{"formula": "HfSiC2", "sg": "P63mc", "xc": "DFT-PBEsol", "average volume per atom [Å³/atom]": 13.0}
{"formula": "silver", "sg": "No. 139", "experiment": "Ag (Fm-3m): volume = 17.05 Å³/atom (293 K, diffraction)", "xc": "DFT (LDA)", "average volume per atom [Å³/atom]": 16.2}
{"formula": "SnVS4", "sg": "No. 12", "case": "ε_[001] = +2.4%, uniaxial", "xc": "PBE+D3(BJ)", "average volume per atom [Å³/atom]": 19.6}
{"formula": "VMoN2", "sg": "P-3m1", "case": "-2.4% biaxial strain in the (0001) plane", "xc": "DFT-PBEsol", "average volume per atom [Å³/atom]": 8.8}
{"formula": "ordered YAlGe0.5Si0.5", "sg": "No. 38", "case": "4 GPa", "xc": "PET-OMAD-S (machine-learned potential)", "average volume per atom [Å³/atom]": 18.6}
{"formula": "TiAl2SrO6", "sg": "No. 155", "case": "6 GPa", "xc": "DFT-PBEsol", "average volume per atom [Å³/atom]": 9.7}
{"formula": "monoclinic NiP2", "sg": "C2/c", "case": "-1.6% biaxial strain in the (100) plane", "experiment": "unstrained NiP2 (C2/c): volume = 14.50 Å³/atom (diffraction)", "xc": "DFT (LDA)", "average volume per atom [Å³/atom]": 13.6}
{"formula": "Ru3Co", "sg": "Imm2", "xc": "DFT-PBEsol", "average volume per atom [Å³/atom]": 12.6}
{"formula": "ordered ScIn0.5Ga0.5O3", "sg": "No. 146", "case": "ε_[0001] = -2%, uniaxial", "xc": "SevenNet-0 (machine-learned potential)", "average volume per atom [Å³/atom]": 11.7}
{"formula": "ordered AlAs0.75Sb0.25", "sg": "No. 8", "xc": "DFT-r2SCAN", "average volume per atom [Å³/atom]": 24.4}
{"formula": "MgZnO2", "sg": "Pmn21", "xc": "r²SCAN+rVV10", "average volume per atom [Å³/atom]": 11.7}
{"formula": "GeSiO4", "sg": "P-421m", "case": "-2.4% biaxial strain in the (100) plane", "xc": "PET-OMat-S (machine-learned potential)", "average volume per atom [Å³/atom]": 8.6}
{"formula": "ordered ZnSe0.5Te0.5", "sg": "No. 156", "case": "+1% equibiaxial strain in (0001)", "xc": "PET-OMat-S+D3(BJ) (machine-learned potential)", "average volume per atom [Å³/atom]": 25.8}
{"formula": "ordered BiTe0.5Se0.5", "sg": "No. 156", "xc": "optB88-vdW", "average volume per atom [Å³/atom]": 34.2}
{"formula": "ZrTi3O8", "sg": "Cm", "case": "+1.6% biaxial strain in the (100) plane", "xc": "DFT (LDA)", "average volume per atom [Å³/atom]": 12.4}
{"formula": "D022 titanium trialuminide", "case": "ε_[110] = -2.4%, uniaxial", "xc": "DFT-PBE", "average volume per atom [Å³/atom]": 15.6}
{"formula": "B2 RhTi", "sg": "No. 221", "experiment": "RhTi (P4/mmm): volume = 14.60 Å³/atom (diffraction)", "xc": "DFT-PBEsol", "average volume per atom [Å³/atom]": 14.6}
{"formula": "TaHf2C3", "sg": "No. 164", "xc": "MS2", "average volume per atom [Å³/atom]": 11.8}
{"formula": "GeSi2O6", "sg": "C2", "case": "+1.5% biaxial strain in the (001) plane", "xc": "DFT-PBE", "average volume per atom [Å³/atom]": 14.0}
{"formula": "ordered Al0.5Ga0.5N", "sg": "No. 156", "xc": "MACE-MPA-0 (machine-learned potential)", "average volume per atom [Å³/atom]": 11.2}
{"formula": "NbRuPb2O6", "sg": "No. 123", "case": "1.5 GPa", "xc": "DFT-PBEsol", "average volume per atom [Å³/atom]": 12.5}
{"formula": "ordered PbSe0.5Te0.5", "sg": "No. 166", "case": "-1% equibiaxial strain in (0001)", "xc": "DFT-PBE", "average volume per atom [Å³/atom]": 32.1}
{"formula": "WVSe4", "sg": "P-6m2", "case": "-0.75% uniaxial strain along [1-100]", "xc": "PBE+D3(BJ)", "average volume per atom [Å³/atom]": 19.5}
{"formula": "C14 Zn2Ti", "sg": "No. 194", "case": "-3% equibiaxial strain in (0001)", "experiment": "unstrained Zn2Ti (P63/mmc): volume = 15.19 Å³/atom (diffraction)", "xc": "BLYP", "average volume per atom [Å³/atom]": 14.7}
{"formula": "AlCo2Nb", "sg": "No. 123", "xc": "DFT (LDA)", "average volume per atom [Å³/atom]": 12.2}
{"formula": "Zn3Te2S", "sg": "No. 36", "xc": "MACE-MPA-0+D3(BJ) (machine-learned potential)", "average volume per atom [Å³/atom]": 25.1}
{"formula": "ordered CuIn0.5Al0.5O2", "sg": "No. 164", "xc": "DFT-r2SCAN", "average volume per atom [Å³/atom]": 11.8}
{"formula": "Ga3Fe3N4Cl4", "sg": "No. 44", "case": "+2.4% equibiaxial strain in (001)", "xc": "MACE-MPA-0 (machine-learned potential)", "average volume per atom [Å³/atom]": 15.4}
{"formula": "ZrCoGe2Si2", "sg": "R3m", "xc": "PW91", "average volume per atom [Å³/atom]": 16.9}
{"formula": "Fe", "sg": "I4/mmm", "experiment": "Fe (Im-3m): volume = 11.77 Å³/atom (300 K, diffraction)", "xc": "EAM (force field)", "remark": "doubtful", "average volume per atom [Å³/atom]": 11.9}
{"formula": "RuNbN2", "sg": "No. 174", "xc": "DFT-PBEsol", "average volume per atom [Å³/atom]": 10.8}
{"formula": "GaInS3", "sg": "No. 161", "case": "-1.5% equibiaxial strain in (0001)", "xc": "SevenNet-l3i5+D3(BJ) (machine-learned potential)", "average volume per atom [Å³/atom]": 19.9}